Calculations on MoW3GeSi7 (#107) (under biaxial strain of -1.5% in the (110) plane) with SevenNet-0 (machine-learned potential) yield a volume of 13.7 Å³/atom.
With PBE, we obtain for Ca3TiCAs2 (P-6m2) a volume of 23.1 Å³/atom.
Calculations on SnSSe (#12) with rev-vdW-DF2 yield a volume of 25.3 Å³/atom.
Calculations on L12 FePd3 with EAM (force field) yield a volume of 14.0 Å³/atom.
With PET-OMat-S (machine-learned potential), we obtain for Al10CoMo (#148) a volume of 15.1 Å³/atom.
With LDA, we obtain for Al3B5N8 (#25) (external pressure of 1.5 GPa) a volume of 9.4 Å³/atom.
Calculations on Zn2SiGeP4 (#7) (under biaxial strain of +1.2% in the (010) plane) with PET-OMat-S+D3(BJ) (machine-learned potential) yield a volume of 19.5 Å³/atom.
With PBE, we obtain for MoHf2NbC4 (#35) a volume of 12.1 Å³/atom.
Calculations on CoMgO2 (#166) with PBE yield a volume of 9.5 Å³/atom.
Calculations on CsCl-type GdAg with LDA yield a volume of 22.7 Å³/atom. Experiment gives GdAg (Pm-3m) a volume of 24.37 Å³/atom (diffraction).
Calculations on Al4AsSb3 (#8) (under biaxial strain of +0.75% in the (010) plane) with PET-OMat-S (machine-learned potential) yield a volume of 28.7 Å³/atom.
Calculations on zinc-blende ZnSe (F-43m) with PBEsol yield a volume of 22.4 Å³/atom. When it is measured, the volume is 22.76 Å³/atom (diffraction).
Calculations on VMnP2 (#31) (-2% [100] uniaxial strain) with AM05 yield a volume of 11.9 Å³/atom.
With PBEsol, we obtain for Sn2Cu3Ag3 (#25) (under biaxial strain of -1% in the (001) plane) a volume of 16.1 Å³/atom.
With SevenNet-0 (machine-learned potential), we obtain for Al2LuScO6 (#51) a volume of 10.0 Å³/atom.
Calculations on InBaNaP2 (#115) with PET-OMAD-S (machine-learned potential) yield a volume of 34.1 Å³/atom.
Calculations on zinc-blende gallium arsenide (#216) with PBE+D3 yield a volume of 23.3 Å³/atom. Experiment gives GaAs (F-43m) a volume of 22.59 Å³/atom (diffraction).
Calculations on Sc3Y2N5 (#71) with PET-MAD-S 1.6 (machine-learned potential) yield a volume of 12.7 Å³/atom.
With PBE, we obtain for Dion–Jacobson layered perovskite Nb2LaCsO7 (+1% [100] uniaxial strain) a volume of 16.2 Å³/atom. Measurements on unstrained Nb2LaCsO7 (P4/mmm) find a volume of 15.49 Å³/atom (296 K, diffraction).
With PBE, we obtain for GaZnS2Cl (#10) (external pressure of 1.5 GPa) a volume of 20.5 Å³/atom.
With LDA, we obtain for Al (Im-3m) a volume of 16.3 Å³/atom. Experiment gives Al (Fm-3m) a volume of 16.41 Å³/atom (diffraction).
With PBE+D3(BJ), we obtain for BiSbS2 (#156) a volume of 25.6 Å³/atom.
With PBE, we obtain for BiRb3 (#225) (external pressure of 2 GPa) a volume of 41.2 Å³/atom.
Calculations on CsCl-type ruthenium aluminide (under biaxial strain of +2% in the (001) plane) with PBEsol yield a volume of 13.5 Å³/atom. When unstrained RuAl (Pm-3m) is measured, the volume is 13.39 Å³/atom (diffraction).
With PBEsol, we obtain for WTa3C4 (#166) (external pressure of 5 GPa) a volume of 10.6 Å³/atom.
Calculations on TiZrSr2O6 (#25) with rigid-ion Morse (force field) (remark: doubtful) yield a volume of 13.3 Å³/atom.
With revPBE, we obtain for NbKSe3 (#160) a volume of 29.2 Å³/atom.
Calculations on In2Tl (#191) with MACE-MPA-0 (machine-learned potential) yield a volume of 28.9 Å³/atom.
Calculations on Pb2TiSnO6 (P4/mmm) (at 15 GPa) with PET-OMat-S (machine-learned potential) yield a volume of 12.3 Å³/atom.
Calculations on AuInO (#123) with PBE (remark: doubtful: it relaxed to a cell whose proportions differ from the given one's by over 8%) yield a volume of 18.4 Å³/atom.
With PBE, we obtain for Cr3PO7 (#160) a volume of 11.7 Å³/atom.
Calculations on Pd2TeSeS2 (#4) (external pressure of 8 GPa) with rVV10 yield a volume of 19.3 Å³/atom.